{"formula": "As6Ga2In5Sb", "sg": "R3m, No. 160", "xc": "GFN1-xTB (tight binding)", "volume [Å^3/atom]": 27.3}
{"formula": "AuNi3", "sg": "Pm-3m, No. 221", "expt.": "Ni0.75Au0.25 (alloy, Fm-3m): saturation moment per atom = 0.32 μB (quenched solid solution, from saturation magnetisation extrapolated to 0 K)", "xc": "DFT-LDA", "net spin moment [Bohr magnetons per atom]": 0.38}
{"formula": "NiAl3", "sg": "R-3m", "xc": "GGA-PBE", "volume [Å^3/atom]": 14.6}
{"formula": "Cr3MnSe4", "sg": "P2/m, No. 10", "xc": "GGA-PBE", "net spin moment [Bohr magnetons per atom]": 0.09}
{"formula": "potassium tetrafluoroaluminate (KAlF4)", "sg": "I-4m2, No. 119", "xc": "HSE03", "calculated band-gap energy [eV]": 8.31}
{"formula": "N2O3Rb2SSe2", "sg": "Pm, No. 6", "xc": "MACE-MPA-0+D3(BJ) (machine-learned potential)", "volume [Å^3/atom]": 23.8}
{"formula": "zinc-blende CdTe", "sg": "F-43m", "case": "-4.5% uniaxial strain along [111]", "expt.": "unstrained CdTe (F-43m): volume = 34.01 Å³/atom (diffraction)", "xc": "r2SCAN+rVV10", "volume [Å^3/atom]": 34.1}
{"formula": "BaCuNiP2", "sg": "I-4m2, No. 119", "xc": "MACE-MPA-0 (machine-learned potential)", "remark": "without LO-TO splitting", "highest phonon wavenumber at q = 0 (without LO–TO splitting) [cm-1]": 274}
{"formula": "MgCN2", "sg": "R-3m", "xc": "GGA-PBE", "volume [Å^3/atom]": 11.2}
{"formula": "As4BaFe4K", "sg": "C2/m, No. 12", "case": "+0.75% (100) biaxial strain", "xc": "GGA-PBEsol", "volume [Å^3/atom]": 19.1}
{"formula": "Cs2HgS2", "sg": "Pbam, No. 55", "case": "+2.4% (010) biaxial strain", "xc": "DFT-LDA", "remark": "doubtful", "harmonic mean of the directional hole effective masses [m_e]": 1.883}
{"formula": "PrBi2O4I", "sg": "P4/mmm", "case": "at 12 GPa", "expt.": "PrBi2O4I (P4/mmm) at ambient pressure: a = 3.969, c = 9.619 Å (diffraction)", "xc": "GGA-PBEsol", "lattice constant a [angstrom]": 3.875, "c [angstrom]": 8.625, "ρ_calc [g/cm3]": 9.613, "mean nearest-neighbour (NN) spacing [angstrom]": 2.375, "shortest Bi–X distance (X in the first shell) [angstrom]": 2.219, "longest Bi–neighbour distance in the first coordination sphere [angstrom]": 2.219}